Computed values

DFT-r2SCAN predicts that SrCa2O3 [P-3m1] has a lattice parameter a of 3.484 angstrom, a c lattice constant of 8.556 angstrom, a density of 3.985 g/cm^3, a mean NN distance of 2.450 angstrom, a distance from oxygen to the closest atom in its first coordination shell of 2.433 angstrom and a maximum first-shell O–neighbour separation r_max of 2.533 angstrom.

In the lab, ZrO2 (Pca21) shows a = 5.26, b = 5.068, c = 5.077 Å (diffraction, on the paper's own axes). In the lab, ZrO2 (α, P21/c) shows a density of 5.68 g/cm³. DFT-r2SCAN predicts that polar orthorhombic ZrO2 has a lattice parameter a of 5.287 angstrom, a lattice constant b of 5.073 angstrom, a c lattice constant of 5.098 angstrom, a density of 5.986 g/cm^3, a mean NN distance of 2.068 angstrom and a distance from zirconium to the closest atom in its first coordination shell of 2.038 angstrom.

DFT-r2SCAN gives SrRu2S4O2 [C2] (ε_biax = +2% in the (001) plane) a lattice parameter a of 5.957 angstrom, a lattice constant b of 10.39 angstrom, a c lattice constant of 5.598 angstrom, a density of 4.324 g/cm^3, a mean NN distance of 2.171 angstrom and a distance from strontium to the closest atom in its first coordination shell of 2.477 angstrom.

r2SCAN+rVV10 gives ordered GeS0.5SeTe0.5 [P3m1] a lattice parameter a of 3.592 angstrom, a c lattice constant of 12.58 angstrom, a density of 5.470 g/cm^3 and a mean NN distance of 2.563 angstrom.

DFT-r2SCAN predicts that VNbMoP3 [R3] (-1.6% biaxial strain in the (0001) plane) has a lattice parameter a of 5.529 angstrom, a c lattice constant of 9.740 angstrom, a density of 6.429 g/cm^3, a mean NN distance of 2.437 angstrom, a distance from niobium to the closest atom in its first coordination shell of 2.462 angstrom and a maximum first-shell Nb–neighbour separation r_max of 2.483 angstrom.

Experiment gives unstrained AlSb (sphalerite, F-43m) a density of 4.218 g/cm³. DFT-r2SCAN gives wurtzite AlSb (ε_biax = -2.25% in the (0001) plane) a lattice parameter a of 4.261 angstrom, a c lattice constant of 7.258 angstrom, a density of 4.329 g/cm^3, a mean NN distance of 2.638 angstrom, a distance from aluminum to the closest atom in its first coordination shell of 2.638 angstrom and a maximum first-shell Al–neighbour separation r_max of 2.677 angstrom.

In experiments on unstrained CaCo2Si2 (I4/mmm), a = 3.92, c = 9.92 Å. DFT-r2SCAN predicts that CaCo2Si2 [I4/mmm] (+3% uniaxial deformation along [110]) has a lattice parameter a of 3.918 angstrom, a c lattice constant of 9.785 angstrom, a density of 4.736 g/cm^3, a mean NN distance of 2.416 angstrom, a distance from cobalt to the closest atom in its first coordination shell of 2.263 angstrom and a maximum first-shell Co–neighbour separation r_max of 2.263 angstrom.

When Cs2PtCl6 (Fm-3m) at ambient pressure is measured, a = 10.19 Å (powder) and the density is 4.197 g/cm³. DFT-PBEsol gives vacancy-ordered double perovskite Cs2PtCl6 (3 GPa) a lattice parameter a of 9.670 angstrom, a density of 4.948 g/cm^3, a mean NN distance of 2.562 angstrom, a distance from platinum to the closest atom in its first coordination shell of 2.316 angstrom, a maximum first-shell Pt–neighbour separation r_max of 2.316 angstrom and a relative volume change of -14.31 %.

Measurements on Cu2As (P4/nmm) find a = 3.788, c = 5.942 Å (diffraction). DFT-r2SCAN predicts that Cu2As [P4/nmm] has a lattice parameter a of 3.779 angstrom, a c lattice constant of 5.873 angstrom, a density of 8.000 g/cm^3 and a mean NN distance of 2.460 angstrom.

DFT-HSE06 gives Ba2AuAs [Fm-3m] a lattice parameter a of 7.995 angstrom, a density of 7.104 g/cm^3 and a mean NN distance of 3.462 angstrom.

DFT-r2SCAN gives RbNaMgO2 [C2/c] (15 GPa) a lattice parameter a of 6.298 angstrom, a lattice constant b of 9.546 angstrom, a c lattice constant of 5.218 angstrom, a density of 4.121 g/cm^3, a mean NN distance of 2.117 angstrom and a distance from magnesium to the closest atom in its first coordination shell of 1.897 angstrom.

DFT-r2SCAN predicts that Pb3Zn2STe4 [Cm] (remark: doubtful: two programs disagree under PBEsol) has a lattice parameter a of 14.25 angstrom and a β angle of the conventional unit cell of 120.3 deg.

Measurements on unstrained Y2O3 (Ia-3) find a density of 5.01 g/cm³ (298 K). DFT-r2SCAN predicts that hexagonal Y2O3 [P-3m1] (+2.25% uniaxial deformation along [1-100]) has a lattice parameter a of 3.704 angstrom, a c lattice constant of 5.836 angstrom, a density of 5.516 g/cm^3, a mean NN distance of 2.266 angstrom, a distance from yttrium to the closest atom in its first coordination shell of 2.203 angstrom and a maximum first-shell Y–neighbour separation r_max of 2.672 angstrom.

HSE06+D3 predicts that HOF [P2_12_12_1] (4 GPa) has a lattice parameter a of 3.868 angstrom, a lattice constant b of 4.669 angstrom, a density of 2.408 g/cm^3, a mean NN distance of 1.134 angstrom, a distance from oxygen to the closest atom in its first coordination shell of 0.994 angstrom and a maximum first-shell O–neighbour separation r_max of 0.994 angstrom.

DFT-r2SCAN gives TaW3Mo2 [Cmm2] a lattice parameter a of 3.179 angstrom, a lattice constant b of 4.514 angstrom, a c lattice constant of 13.46 angstrom, a density of 15.89 g/cm^3 and a mean NN distance of 2.727 angstrom.

DFT-r2SCAN predicts that Sc6Bi2SbS3 [C2/m] (+1.6% uniaxial strain along [010]) has a lattice parameter a of 6.732 angstrom, a lattice constant b of 11.88 angstrom, a c lattice constant of 6.955 angstrom, a density of 5.724 g/cm^3, a mean NN distance of 2.720 angstrom and a distance from antimony to the closest atom in its first coordination shell of 2.909 angstrom.

DFT-PBEsol predicts that TiTaMo2 [Fm-3m] has a lattice parameter a of 6.322 angstrom, a density of 11.06 g/cm^3 and a mean NN distance of 2.737 angstrom.

DFT-HSE06 predicts that Ba2LaRuO6 [R-3] (ε_biax = -1.5% in the (0001) plane) (remark: not the ground state) has a lattice parameter a of 5.970 angstrom, a c lattice constant of 14.94 angstrom, a density of 6.597 g/cm^3, a mean NN distance of 2.142 angstrom, a distance from barium to the closest atom in its first coordination shell of 2.748 angstrom and a maximum first-shell Ba–neighbour separation r_max of 3.087 angstrom.

DFT-r2SCAN predicts that Ti2FeIr2PdAl2 [P-4m2] (ε_biax = +1% in the (001) plane) has a lattice parameter a of 4.257 angstrom, a c lattice constant of 6.192 angstrom, a density of 10.30 g/cm^3, a mean NN distance of 2.607 angstrom, a distance from titanium to the closest atom in its first coordination shell of 2.583 angstrom and a maximum first-shell Ti–neighbour separation r_max of 3.211 angstrom.

DFT-r2SCAN predicts that MgLaScCd [F-43m] has a lattice parameter a of 7.535 angstrom, a density of 4.978 g/cm^3, a mean NN distance of 3.263 angstrom, a distance from cadmium to the closest atom in its first coordination shell of 3.263 angstrom and a maximum first-shell Cd–neighbour separation r_max of 3.263 angstrom.

When unstrained SiS (phase not stated) is measured, the density is 1.85 g/cm³. rVV10 predicts that SiS [Cmc2_1] (ε_biax = +1% in the (010) plane) has a lattice parameter a of 3.390 angstrom, a lattice constant b of 13.32 angstrom, a c lattice constant of 4.013 angstrom, a density of 2.205 g/cm^3, a mean NN distance of 2.187 angstrom and a distance from sulfur to the closest atom in its first coordination shell of 2.187 angstrom.

DFT-r2SCAN predicts that ordered Ta0.5Nb1.5Ni [Amm2] (ε_biax = -0.8% in the (100) plane) has a lattice parameter a of 3.609 angstrom, a lattice constant b of 4.167 angstrom, a c lattice constant of 12.23 angstrom, a density of 10.42 g/cm^3, a mean NN distance of 2.606 angstrom and a distance from nickel to the closest atom in its first coordination shell of 2.596 angstrom.

In experiments on Ag2O3 (Fdd2), a = 10.49, b = 12.869, c = 3.664 Å (diffraction, on the paper's own axes). In experiments on unstrained Ag2O3 (Fdd2), the density is 7.084 g/cm³. DFT-HSE06 predicts that Ag2O3 [Fdd2] (-3% biaxial strain in the (100) plane) has a lattice parameter a of 10.64 angstrom, a lattice constant b of 12.36 angstrom, a c lattice constant of 3.704 angstrom, a density of 7.196 g/cm^3, a mean NN distance of 1.952 angstrom and a distance from silver to the closest atom in its first coordination shell of 1.936 angstrom.

In the lab, unstrained CrGa2S4 (spinel, Fd-3m) shows a density of 4.31 g/cm³ (X-ray density). r2SCAN+rVV10 gives CrGa2S4 [P-3m1] (ε_biax = -0.75% in the (0001) plane) a lattice parameter a of 3.639 angstrom, a c lattice constant of 12.20 angstrom, a density of 3.793 g/cm^3, a mean NN distance of 2.293 angstrom, a distance from chromium to the closest atom in its first coordination shell of 2.470 angstrom and a maximum first-shell Cr–neighbour separation r_max of 2.470 angstrom.